monoclinic Co₂NiPd intermetallic (space group No. 11) was studied in DFT-r2SCAN, where its magnetization M equals 1.22 Bohr magnetons per atom.

Within DFT-r2SCAN, orthorhombic chromium ditelluride (CrTe₂) (space group No. 58) (biaxial ε∥ = -1%, (001) plane) (remark: not the ground state) is found to have a magnetization M of 0.00 Bohr magnetons per atom. Experiment gives unstrained CrTe2 (P-3m1) a saturation moment per atom of 0.7 μB (magnetisation).

Within rMS-RPBEl, hexagonal UPt₄B (uranium platinum boride) (space group No. 191) (biaxial ε∥ = +1%, (112̄0) plane) (remark: doubtful: the cells may be in different spin or electronic states, so their differences needn't come from the stated change) is found to have a magnetization M of 0.36 Bohr magnetons per atom.

Within DFT-PBEsol, hexagonal V₃Nb₃Ge₂Si (space group No. 189) is found to have a magnetization M of 0.29 Bohr magnetons per atom.

trigonal RbMgCrCl₆ (rubidium magnesium chromium chloride) (space group No. 149) was studied in DFT-r2SCAN, where its magnetization M equals 0.33 Bohr magnetons per atom.

Within TASK, monoclinic CuCoP₂O₇ (space group No. 5) is found to have a magnetization M of 0.36 Bohr magnetons per atom.

hexagonal Fe₃Sn intermetallic (space group No. 194) (+1% strain applied along the [11̄00] axis) was studied in AM05, where its magnetization M equals 1.66 Bohr magnetons per atom. In the lab, Fe3Sn (P63/mmc) shows a net moment of 1.7 μB/atom (at 2 K, by SQUID magnetometry, on a single crystal).

Within DFT-r2SCAN, monoclinic Mn₄Fe₈CoNi intermetallic (space group No. 5) (remark: doubtful: the result may owe much to the strain of another method's geometry) is found to have a magnetization M of 2.53 Bohr magnetons per atom.

Within DFT (LDA), cubic NaMoF₆ (sodium molybdenum fluoride) (space group No. 225) is found to have a magnetization M of 0.12 Bohr magnetons per atom.

Within DFT-HSE06, trigonal Gd₂Pd₆In intermetallic (space group No. 164) ([0001] axis strained by +1.5%, remaining dimensions unchanged) is found to have a magnetization M of 1.61 Bohr magnetons per atom.

Within DFT-HSE06, cubic TbPtP (terbium platinum phosphide) (space group No. 216) is found to have a magnetization M of 2.00 Bohr magnetons per atom.

tetragonal GdZn₂Ge₂ (gadolinium zinc germanide) (space group No. 139) (in the unit cell of GdCu₂Ge₂) was studied in DFT-PBEsol, where its magnetization M equals 1.39 Bohr magnetons per atom.

Within DFT-PBEsol, tetragonal Ni₈Li intermetallic (space group No. 139) is found to have a magnetization M of 0.49 Bohr magnetons per atom.

Within WC, tetragonal Ti₂Ir₂CoCuAl₂ (space group No. 115) (up-up-down magnetic order) is found to have a magnetization M of 0.05 Bohr magnetons per atom.

Co2Ni7 (space group P-31m) was studied in DFT-r2SCAN, where its magnetization M equals 0.98 Bohr magnetons per atom.

Mo2Ta2S3Te5 (space group P3m1) (on the lattice of Mo2V2S3Te5) was studied in r2SCAN+rVV10, where its magnetization M equals 0.13 Bohr magnetons per atom.